When Ba₂PbSn₃O₉ [P4/mmm, no. 123] is calculated with MACE-MPA-0 (machine-learned potential), the lowest optical phonon at the zone centre (negative if imaginary) is -94.04 cm⁻¹.
When CuPt-ordered InGaSb₂ is calculated with PBEsol+D3, the volume is 31.5 Å³/atom.
We ran MACE-MPA-0 (machine-learned potential) on TiNbN₂ [P3m1, no. 156] (remark: without LO-TO splitting) and found that its highest zone-center phonon is 573 cm-1.
When Ba₅As₃H [P6₃/mcm, no. 193] is calculated with LDA (remark: doubtful: it includes the strain energy of another functional's geometry), the formation energy is -1.20 eV/atom.
When SnGeSb₄Te₈ [C2/m, no. 12] (-2.4% biaxial strain in the (100) plane) is calculated with PBE, the longest distance from Te to its first shell of neighbours is 3.353 Å and the strain normal to the (100) plane is 2.551 %.
We ran PBE on SnGeSi₂O₈ [Imm2, no. 44] (at 5 GPa) and found that its theoretical smallest direct gap is 2.821 eV.
We ran PBE on OsFe₃B₄ [Pm, no. 6] and found that its volume is 8.6 Å³/atom.
We ran HSE06@PBE on CdSnGa₄O₈ [F4̄3m, no. 216] and found that its theoretical smallest direct gap is 2.310 eV.
When TaNbO5 [C2/m] is calculated with HSE06@PBE, the theoretical band gap is 3.71 eV.
We ran PBE on trimagnesium diphosphide [Pn3̄m, no. 224] (+1.5% biaxial strain in the (111) plane) and found that its theoretical band gap is 0.93 eV. In experiments on unstrained Mg3P2 (Ia-3), the band gap is 1.6 eV (approximate value).
When Li₂CuAlAs₂ [R3m, no. 160] is calculated with PBEsol, the lattice constant a is 4.119 Å, the lattice constant c is 20.32 Å, the density is 4.244 g/cm³, the mean distance to the nearest neighbour is 2.440 Å, the shortest distance from Li to its first shell of neighbours is 2.357 Å and the longest distance from Li to its first shell of neighbours is 2.988 Å.
We ran PBEsol on TiSnPt2S8 [C2/m] (remark: doubtful) and found that its hole mass (harmonic mean over directions) is 0.850 m_e.
When CdZnS₂ [P4̄m2, no. 115] (+1% uniaxial strain along [110]) is calculated with LDA, the hole mass (harmonic mean over directions) is 0.301 m_e, the energy relative to the unstrained cell is 0.254 meV/atom and the uniaxial stress, positive in tension is 0.430 GPa.
When Ca₂AuAlO₄ [P4/mmm, no. 123] is calculated with MACE-MPA-0 (machine-learned potential), the formation energy is -1.99 eV/atom.
We ran PBE on RuCo₂Ni [P4/mmm, no. 123] and found that its resistivity times mean free path, ρλ (in the basal plane) is 6.026 10⁻¹⁶ Ω m² and its resistivity times mean free path, ρλ (along c) is 6.058 10⁻¹⁶ Ω m².
When L21 TiFe₂Sn is calculated with PET-OMat-S (machine-learned potential), the volume is 13.8 Å³/atom. As measured, it has a volume of 14.01 Å³/atom (diffraction).